Calculated properties

Task: estimate the LDA result for NaNCO (R3m) (at 4 GPa).
Answer: theoretical lowest direct bandgap 4.596 eV

Task: estimate the LDA result for C4H10N2S4 (P21/c) (+1.5% shear strain between [010] and [001]).
Answer: theoretical lowest direct bandgap 0.633 eV

Task: estimate the PBEsol result for BaPbTe2 (P4/mmm).
Answer: theoretical lowest direct bandgap 1.192 eV

Task: estimate the sX-LDA result for Br3F (Cmc2_1) (at 2 GPa).
Answer: theoretical lowest direct bandgap 2.639 eV and mh* (harmonic average over directions) 1.871 m_e

Q: What does B1WC give for Cu2MgGeTe4 (I-4) (remark: doubtful)?
A: The theoretical lowest direct bandgap is 0.822 eV.

Q: What does HSE06 give for La3Y2LuO9 (P3m1) (biaxially strained by -0.75% in the (10-10) plane)?
A: The theoretical lowest direct bandgap is 5.069 eV.

Task: estimate the TM result for AlBiSe (P2_1/m).
Answer: theoretical lowest direct bandgap 0.808 eV

Task: estimate the HSE06 result for AgZnInTe3 (Cm).
Answer: theoretical lowest direct bandgap 0.975 eV

Q: What does r²SCANh give for C5H5Cl3Hf (P2_1/m) (at 1.5 GPa)?
A: The theoretical lowest direct bandgap is 4.894 eV.

Q: What does HSE06 give for orthorhombic CdSnO3?
A: The theoretical lowest direct bandgap is 2.528 eV.
When it is measured, the optical gap is 3.0 eV (at an unstated temperature).

Task: estimate the B1WC result for RbGeBiI6 (P312).
Answer: theoretical lowest direct bandgap 3.279 eV

Task: estimate the LDA result for tetragonal CsAuBr3 perovskite (I4/mmm).
Answer: theoretical lowest direct bandgap 0.626 eV
In experiments on it, the optical gap is 1.6 eV (distorted perovskite, optical reflectivity).